chalcopyrite-type ZnSnP₂; DFT-HSE06; unit-cell edge length a: 5.666 Å; lattice constant c: 11.34 Å; ρ: 4.490 g/cm^3; mean nearest-neighbour distance: 2.427 Å; average nearest-neighbor distance around P (CN = 4): 2.455 Å [experimental value: a = 5.65, c = 11.3 Å (chalcopyrite, 298 K), density = 4.52 g/cm³ (chalcopyrite, 298 K, X-ray)]
Cu₂GeSSe₂ in No. 36; DFT-r2SCAN; unit-cell edge length a: 11.58 Å; b-axis length: 6.660 Å; lattice constant c: 6.348 Å; ρ: 5.287 g/cm^3; mean nearest-neighbour distance: 2.301 Å; average nearest-neighbor distance around S (CN = 4): 2.309 Å
A15 V₃Pt; DFT-r2SCAN; unit-cell edge length a: 4.783 Å; ρ: 10.56 g/cm^3; mean nearest-neighbour distance: 2.462 Å; average nearest-neighbor distance around Pt (CN = 12): 2.674 Å [experimental value: a = 4.814 Å (A15)]
SiGe₃C in No. 44; DFT-r2SCAN; unit-cell edge length a: 3.656 Å; b-axis length: 18.61 Å; lattice constant c: 5.132 Å; ρ: 4.907 g/cm^3; mean nearest-neighbour distance: 2.139 Å; average nearest-neighbor distance around Si (CN = 4): 2.332 Å
B2 MgY in No. 221; DFT-r2SCAN; unit-cell edge length a: 3.815 Å; ρ: 3.386 g/cm^3; mean nearest-neighbour distance: 3.304 Å; average nearest-neighbor distance around Y (CN = 8): 3.304 Å [experimental value: a = 3.789 Å (diffraction)]
potassium zirconium oxide KZrO₃ in No. 12; DFT-HSE06; unit-cell edge length a: 11.14 Å; b-axis length: 4.132 Å; lattice constant c: 7.224 Å; ρ: 4.097 g/cm^3; mean nearest-neighbour distance: 2.030 Å; lattice angle β of the conventional cell: 119.6 deg
HfTiGe in P4/nmm; DFT-r2SCAN; unit-cell edge length a: 3.793 Å; lattice constant c: 7.343 Å; ρ: 9.397 g/cm^3; mean nearest-neighbour distance: 2.720 Å; average nearest-neighbor distance around Hf (CN = 5): 2.775 Å
NbS2H, sheet, two layers, parallel, S over H; HSE06+D3; unit-cell edge length a: 3.298 Å; geometric thickness (center to center of the outermost atoms): 9.597 Å; center-to-center interlayer distance: 6.354 Å